Computed values

compound	symmetry	case	measured	theory	remark	computed smallest direct gap [eV]
Al₂As₂GaP	P3m1, #156	-	-	PBE+D3(BJ)	-	1.396
wurtzite HgTe	-	(101̄0) surface plane, 12.0 Å film	bulk HgTe (F-43m): band gap 0.0 eV (300 K)	HSE03	-	0.831
CdHgSe2	P3m1	(11-20) surface, 4.4 Å film	-	r²SCAN	-	2.014
Al₂GaP₃	-	(010) thin film, about 12 Å thick ({110} on the underlying cubic axes), with Sb for the outermost P	-	PBE+D3	doubtful: the gap is so narrow that the bands may be crossed or inverted	0.480
PbSSeSn	R3m, #160	(112̄0) surface plane, 4.2 Å film	-	rev-vdW-DF2	-	1.402
diamond cubic Si	Fd3̄m, #227	-	smallest direct gap 3.4 eV (diamond, approximate)	revTPSS	-	2.665
gamma-AlH₃	-	-	AlH3 (R-3c): optical gap 3.72 eV (powder, UV-vis diffuse reflectance absorption edge)	PBEsol+D3(BJ)	-	3.050
β-F₂Sn	-	(001) surface plane, 12.3 Å film	-	PBEsol	-	4.046
NaBS2	P21/c	(110) surface, 8.5 Å film	-	HSE06	-	3.149
Mg₂N₆Si₃Zn	Cm, #8	(010) surface plane, 4.6 Å film	-	HSE06@PBE	-	2.429
CdSSeSn	R3m, #160	two-dimensional structure, 1 layer	-	HSE06@PBE	-	1.823
HfSSe	P3m1, #156	two-dimensional structure, 1 layer	-	RPBE	-	1.655
C₂SiSn	P6₃mc, #186	(112̄0) surface plane, 6.7 Å film	-	PBE0@PBE	-	2.081
rhombohedral AlLaO₃	-	-	band gap 5.6 eV (perovskite)	PBEsol	-	3.968
KTlCl2	P-3m1	(10-10) surface, 11.2 Å film	-	HSE06@PBE	-	4.593
GaInP₂	P3m1, #156	(112̄0) surface plane, 4.0 Å film	bulk GaInP2 (alloy, F-43m): band gap 1.9 eV (295 K)	HSE06	-	2.728
α-PbO2-type GeO2	Pbcn	(001) surface, 9.7 Å film	bulk GeO2 (rutile, P42/mnm): band gap 4.6 eV	r2SCAN+D3(BJ)	-	2.802
AlGaN₂	P3m1, #156	(112̄0) surface plane, 7.9 Å film	-	PBE	-	2.040
HfO₄Zr	Pc, #7	(010) surface plane, 10.5 Å film	-	PBE0@PBE	-	6.560
wurtzite CdTe	P63mc	(10-10) surface, 4.0 Å film	CdTe (P63mc): band gap 1.47 eV (film, UV-Vis absorption)	PW91	-	1.740
lonsdaleite (C)	-	-	C (diamond, Fd-3m): smallest direct gap 7.3 eV	PBE0@PBE	-	6.964
H₄LiN₂Na	Fdd2, #43	(010) surface plane, 6.3 Å film	-	HSEsol	-	3.466
AlO₄Ta	C2/m, #12	-	-	PBEsol	-	4.399
Al₄GaSb₅	Imm2, #44	(010) surface plane, 10.9 Å film	Al0.8Ga0.2Sb (alloy, F-43m): band gap 1.49 eV (300 K, cast ingot, p-type 8.6e17 to 2.8e18 cm-3, optical)	r²SCAN	-	1.459